With r2SCAN+rVV10, we obtain for ordered V<sub>2</sub>Te<sub>0.5</sub>Se<sub>0.5</sub> (space group Imma) a calculated bandgap energy of 0.0 eV. Calculations on HfZrMoAu (space group P4mm) with PBEsol yield a N(E) within ~0.2 eV of E<sub>F</sub> of 0.751 states/eV per atom, an average band velocity magnitude at E<sub>F</sub> of 4.150 10⁵ m/s, a modulus of rigidity (Hill average) of 48.35 GPa, a Hill Young's modulus E<sub>H</sub> of 131.7 GPa, a single-crystal elastic constant C11 of 244.7 GPa and a single-crystal elastic constant C12 of 129.2 GPa. With rVV10, we obtain for SnWSSe<sub>3</sub> (space group P3m1) a N(E) within ~0.2 eV of E<sub>F</sub> of 0.243 states/eV per atom. Calculations on IrRhZnAl (space group F-43m) with OFR2 yield an E<sub>form</sub> of -0.7 eV atom⁻¹. Calculations on RbAu (space group Fm-3m) with PBEsol yield a calculated direct band gap of 2.107 eV. With r²SCAN, we obtain for YMg<sub>5</sub> (space group P6/mmm) a ρ of 2.329 g/cm³, a mean nearest-neighbor separation of 3.057 Å, an a of 5.950 Å, a cell parameter along the c axis of 4.894 Å and an average Mg-site bond length (first coordination sphere) of 2.985 Å. Calculations on CsNa<sub>2</sub>ScP<sub>2</sub>O<sub>8</sub> (space group P-3m1) with PBEsol yield a lowest optical phonon frequency at Γ (imaginary shown as negative) of -132.1 cm-1, a mean high-frequency relative permittivity of 3.043, a n<sub>∞</sub> (orientational average) of 1.744 and an optical birefringence (extraordinary minus ordinary) of -0.026. With r²SCAN, we obtain for K3EuBi2S6 (space group C2/m) a N(E) within ~0.4 eV of E<sub>F</sub> of 0.395 states/eV per atom, a spin polarization P close to the Fermi level of 49.30 % and a maximum site-projected spin moment of 6.382 μB. When ZrO2 (P21/c) is measured, the band gap is 5.5 eV. With ωB97X, we obtain for ferroelectric orthorhombic ZrO<sub>2</sub> a calculated bandgap energy of 10.7 eV. Calculations on Ti<sub>3</sub>Rh<sub>2</sub>Pd (space group P4/mmm) with HSE06 yield a N(E) within ~0.2 eV of E<sub>F</sub> of 0.428 states/eV per atom, a spin polarization P close to the Fermi level of 33.66 % and a maximum site-projected spin moment of 0.920 μB. With mBEEF, we obtain for Zr3MoIr2 (space group Cmmm) (on the lattice of Ti3MoIr2) a N(E) within ~0.2 eV of E<sub>F</sub> of 0.402 states/eV per atom. Calculations on TiIrHgAl (space group F-43m) with r²SCAN yield an E<sub>form</sub> of -0.4 eV atom⁻¹. With PET-OMAD-S (machine-learned potential), we obtain for In<sub>3</sub>Al<sub>2</sub>P<sub>4</sub>Sb (space group R3m) (+4.5% biaxial strain in (0001), no Poisson relaxation) a strain energy per atom of 42.09 meV/atom and a ⟨σ<sub>∥</sub>⟩ (tension positive) of 5.481 GPa. With PBEsol, we obtain for BaMg<sub>6</sub>In<sub>2</sub> (space group P4/mmm) a ρ of 3.612 g/cm³, a mean nearest-neighbor separation of 3.048 Å and a mean Ba-site bond distance (CN = 16) of 3.790 Å. Calculations on ZrPtCu<sub>2</sub> (space group P4/mmm) with r²SCAN yield a lowest optical phonon frequency at Γ (imaginary shown as negative) of 78.25 cm-1. With PBEsol+DMFT, we obtain for NiZrF6 (space group Fm-3m) (+0.75% biaxial strain in the (001) plane) a maximum long-time d-shell magnetic moment in the paramagnetic phase of 1.934 μB and a highest instantaneous on-site magnetic moment of the d electrons of 1.952 μB. With PBEsol, we obtain for CuAl3 (space group P4/nmm) (on the lattice of AgAl3) a N(E) within ~0.2 eV of E<sub>F</sub> of 0.363 states/eV per atom. With PBEsol, we obtain for Y2PdNiAl4 (space group Amm2) (on the lattice of Y2PdAuAl4) a λ<sub>ep</sub> of 0.411 and an average distance an electron travels between collisions at 300 K of 5.628 nm. Calculations on Mg4SnSe5 (space group Immm) with PBEsol+D3(BJ) (remark: doubtful: it includes the strain energy of another functional's geometry) yield an E<sub>form</sub> of -1.1 eV atom⁻¹. Calculations on Al<sub>6</sub>Si<sub>5</sub> (space group R-3c) with LDA yield a directionally averaged hole effective mass (harmonic mean) of 0.340 m_0. With r²SCAN, we obtain for Li<sub>2</sub>ZnSnTe<sub>4</sub> (space group I-42m) a directionally averaged hole effective mass (harmonic mean) of 0.352 m_0. Calculations on Cd<sub>2</sub>Zn<sub>3</sub>SSe<sub>4</sub> (space group R3m) with PET-OMat-S (machine-learned potential) yield an E<sub>form</sub> of -0.7 eV atom⁻¹. With B3LYP, we obtain for Al<sub>3</sub>PAs<sub>2</sub> (space group Imm2) a calculated direct band gap of 2.959 eV. Calculations on In<sub>3</sub>Al<sub>2</sub>P<sub>2</sub>Sb<sub>3</sub> (space group R3m) (-1.5% (0001) biaxial strain) with PBEsol0 yield a calculated direct band gap of 1.005 eV, a strain energy per atom of 5.260 meV/atom and a ⟨σ<sub>∥</sub>⟩ (tension positive) of -2.046 GPa. When Ta2O5 (Amm2) is measured, the band gap is 4.0 eV (powder, diffuse reflectance). With HSE06, we obtain for Ta<sub>2</sub>O<sub>5</sub> (space group Pmmn) a calculated direct band gap of 4.521 eV. With PET-OMAD-S (machine-learned potential), we obtain for YAuZnIn (space group F-43m) (remark: without LO-TO splitting) a top zone-centre optical mode of 162 cm-1. With LAK, we obtain for LiCu3 (space group Pm-3m) (+2.4% shear strain between [110] and [001]) a N(E) within ~0.2 eV of E<sub>F</sub> of 0.347 states/eV per atom, a strain energy per atom of 1.036 meV/atom and a shear stress σ<sub>s</sub> of 1.227 GPa. Calculations on ordered Sn<sub>0.5</sub>Ge<sub>0.25</sub>Si<sub>0.25</sub> (space group R3m) (+3% biaxial strain in (0001), no Poisson relaxation) with PBEsol yield a strain energy per atom of 19.41 meV/atom and a ⟨σ<sub>∥</sub>⟩ (tension positive) of 3.647 GPa. With HSE06, we obtain for Mg2Cu3S4Te (space group R3m) (+1.5% uniaxial strain along [0001]) a calculated bandgap energy of 0.0 eV. Calculations on Al<sub>2</sub>Ga<sub>2</sub>P<sub>3</sub>As (space group Fmm2) with PBEsol yield a volume of 21 Å³ per atom. Calculations on CsSeO4 (space group P-1) with r²SCAN yield a B<sub>0</sub> of 15 GPa. With r²SCAN, we obtain for ordered W<sub>0.375</sub>Mo<sub>0.625</sub> (space group C2) a bulk resistivity at room temperature of 6 μΩ-cm.